First-principles data

compound, space group, case, measured, functional, remark, result
Cd1 Cs2 O6 S1 Se1, R3m, P = 1.5 GPa, -, HSE06@PBE, -, calculated smallest direct gap 5.048 eV
ordered GaP₀.₂₅As₀.₂₅Sb₀.₅, Pm, -, -, GGA-PBEsol, doubtful: the gap is so narrow that the bands may be crossed or inverted, calculated band gap 0.11 eV
Cu1 Ti1, Amm2, -3% [100] uniaxial strain, unstrained Cu1 Ti1 (P4/mmm): volume 14.08 Å³/atom (diffraction), PET-OMAD-S (machine-learned potential), -, volume 13.7 Å³/atom
Co1 Mg3 O4, Pm, -, -, GGA-PBEsol, -, largest spin moment on one atom 2.199 μB
Hf4 O7 S1, P1, +1% [010] uniaxial strain, -, GGA-PBE, -, calculated smallest direct gap 3.342 eV
BC8 C, -, -, C (fcc): density 3.515 g/cm³, GGA-PBEsol, -, density 3.616 g/cm³; mean distance to the nearest neighbour 1.455 Å; lattice constant a 4.452 Å; mean distance from the C site to its 4 nearest neighbours 1.579 Å
Fe3 Mo3 Si6 Zr1, Cmm2, -, -, GGA-PBE, not the ground state, density of states within about 0.4 eV of the Fermi level 0.641 states/eV per atom; spin polarisation near the Fermi level -14.57 %; largest spin moment on one atom 2.018 μB
Al2 Cu1, I4/mmm, -, Al2 Cu1 (I4/mcm): volume 14.96 Å³/atom (diffraction), EAM (force field), -, volume 13.4 Å³/atom
As1 Ca1 Fe2 P1, I4mm, -2% [100] uniaxial strain, -, GGA-PBEsol, -, volume 14.8 Å³/atom
ordered Zr₀.₅Ti₀.₅Si, Pmn2₁, -, -, r²SCAN, -, density of states within about 0.2 eV of the Fermi level 0.268 states/eV per atom
Nb1 O6 Ta2, P3̄m1, +2.4% (0001) biaxial strain, -, r²SCAN, without LO-TO splitting, highest zone-center phonon 608 cm-1
Ag2 O4 Pd1 Si1, I4̄m2, -, -, AM05, -, density of states within about 0.2 eV of the Fermi level 0.335 states/eV per atom
InGa4N2Sb3, R3m, -, -, GGA-PBEsol, -, density 5.921 g/cm³; mean distance to the nearest neighbour 2.256 Å; lattice constant a 3.923 Å; lattice constant c 49.69 Å; mean distance from the N site to its 4 nearest neighbours 2.217 Å
Se2 Zr1, Pbcn, -, Se2 Zr1 (P-3m1): smallest direct gap 1.61 eV, HSE06@PBE, -, calculated smallest direct gap 0.940 eV
ZnAl₂O₄ spinel, -, -1.5% (001) biaxial strain, -, GLLB-SC, doubtful, hole mass (harmonic mean over directions) 1.101 m_e
Co3 Ni1, Pm3̄m, -, -, r²SCAN, -, magnetic moment 1.54 μB/atom
Zr3TiSe8, P-43m, -, -, MACE-MPA-0 (machine-learned potential), without LO-TO splitting, highest zone-center phonon 238 cm-1
half-Heusler NbFeSb, -, +3% [001] uniaxial strain, -, GGA-PBEsol, -, volume 17.3 Å³/atom
Ag1 Cu5 Sn2, Pm, -, -, GGA-PBEsol, -, density of states within about 0.4 eV of the Fermi level 0.257 states/eV per atom
ordered Ga₀.₅Al₀.₅, R3̄m, "under biaxial strain of -3% in the (0001) plane, other dimensions fixed", -, PBE+D4, -, calculated band gap 0.00 eV
LiH, Fm-3m, -, -, HSE06@PBE, -, calculated band gap 3.98 eV
Ni7 Ru1, Fm3̄m, -, -, r²SCAN, doubtful, volume 11.1 Å³/atom
Fe1 Ga4 Mn1 O8, F4̄3m, "-3.6% [110] uniaxial strain, lateral dimensions fixed", -, GGA-PBEsol, not the ground state; doubtful, density of states within about 0.4 eV of the Fermi level 0.205 states/eV per atom; spin polarisation near the Fermi level -96.20 %
Ge1 Mg1 O4 Zn2, Pm, -, -, MACE-MPA-0 (machine-learned potential), -, lowest optical phonon at the zone centre (negative if imaginary) 66.60 cm⁻¹